Calculated properties

Formula  Symmetry  Case  Functional  Result  lab value
Ga3AlN4  P3m1  +2% uniaxial strain along [0001]  GGA-PBE  cell parameter a 3.184 angstrom; length of lattice vector c 10.60 angstrom; D_calc 5.214 g/cc; mean distance to the closest neighbouring atom 1.950 angstrom; minimum distance from N to its nearest neighbors 1.927 angstrom; first-shell N bond distance (max.) 2.007 angstrom  -
Rb2Sn2O3  R-3m  +0.5% biaxial strain parallel to (0001)  GGA-PBE  cell parameter a 6.269 angstrom; length of lattice vector c 15.32 angstrom; D_calc 4.360 g/cc; mean distance to the closest neighbouring atom 2.386 angstrom; minimum distance from O to its nearest neighbors 2.087 angstrom; first-shell O bond distance (max.) 2.087 angstrom  unstrained Rb2Sn2O3 (R-3m): a = 6.086, c = 15.101 Å (diffraction)
Ni12Al4C  P4/mmm  -  GGA-PBE  cell parameter a 3.670 angstrom; length of lattice vector c 14.01 angstrom  -
face-centered cubic copper  -  -  GGA-PBE  cell parameter a 3.641 angstrom; D_calc 8.747 g/cc; mean distance to the closest neighbouring atom 2.574 angstrom; minimum distance from Cu to its nearest neighbors 2.574 angstrom; first-shell Cu bond distance (max.) 2.574 angstrom  a = 3.62 Å (fcc), density = 8.96 g/cm³ (fc cubic, 293 K)
MgZn  P-6m2  -0.75% biaxial strain parallel to (0001)  LDA  cell parameter a 2.975 angstrom; length of lattice vector c 4.394 angstrom; D_calc 4.421 g/cc; mean distance to the closest neighbouring atom 2.789 angstrom; minimum distance from Zn to its nearest neighbors 2.789 angstrom; first-shell Zn bond distance (max.) 2.975 angstrom  -
Cr3Co3Ir2  P-6m2  -0.8% biaxial strain in the (0001) plane  LDA  cell parameter a 5.035 angstrom; length of lattice vector c 4.034 angstrom; D_calc 13.45 g/cc; mean distance to the closest neighbouring atom 2.454 angstrom; minimum distance from Co to its nearest neighbors 2.455 angstrom; first-shell Co bond distance (max.) 2.580 angstrom  -
Cs2PdF6  Fm-3m  -  r²SCAN  cell parameter a 8.985 angstrom; D_calc 4.452 g/cc; mean distance to the closest neighbouring atom 2.207 angstrom; minimum distance from Pd to its nearest neighbors 1.925 angstrom; first-shell Pd bond distance (max.) 1.925 angstrom  a = 9.01 Å (cubic)
TiIr2PtSi4  Pm  -1% axial strain in the [010] direction  r²SCAN  cell parameter a 5.745 angstrom; b-axis lattice constant 3.647 angstrom; length of lattice vector c 6.022 angstrom; D_calc 10.09 g/cc; mean distance to the closest neighbouring atom 2.414 angstrom; minimum distance from Ti to its nearest neighbors 2.580 angstrom  -
LaHO2  P21/m  -4.5% biaxial strain in the (001) plane  r²SCAN  cell parameter a 4.243 angstrom; b-axis lattice constant 3.758 angstrom; length of lattice vector c 6.604 angstrom; D_calc 5.634 g/cc; mean distance to the closest neighbouring atom 1.657 angstrom; minimum distance from H to its nearest neighbors 0.966 angstrom  unstrained LaHO2 (monoclinic, P21/m): density = 5360 kg/m³, or 5.36 g/cm³
TaVSe5  I4mm  under an applied pressure of 0.5 GPa  GGA-PBE  cell parameter a 6.653 angstrom; length of lattice vector c 11.77 angstrom; D_calc 3.995 g/cc; mean distance to the closest neighbouring atom 2.361 angstrom; minimum distance from Se to its nearest neighbors 2.322 angstrom; first-shell Se bond distance (max.) 2.475 angstrom  -
SnPbZr2O6  Pmm2  +0.75% axial strain in the [010] direction  GGA-PBE  cell parameter a 4.127 angstrom; b-axis lattice constant 8.367 angstrom; length of lattice vector c 4.324 angstrom; D_calc 6.721 g/cc; mean distance to the closest neighbouring atom 2.134 angstrom; minimum distance from Zr to its nearest neighbors 1.967 angstrom  -
Hg2SeTe  R3m  -1% uniaxial strain along [0001]  GGA-PBE  cell parameter a 4.584 angstrom; length of lattice vector c 22.13 angstrom; D_calc 7.519 g/cc; mean distance to the closest neighbouring atom 2.749 angstrom; minimum distance from Se to its nearest neighbors 2.699 angstrom; first-shell Se bond distance (max.) 2.766 angstrom  -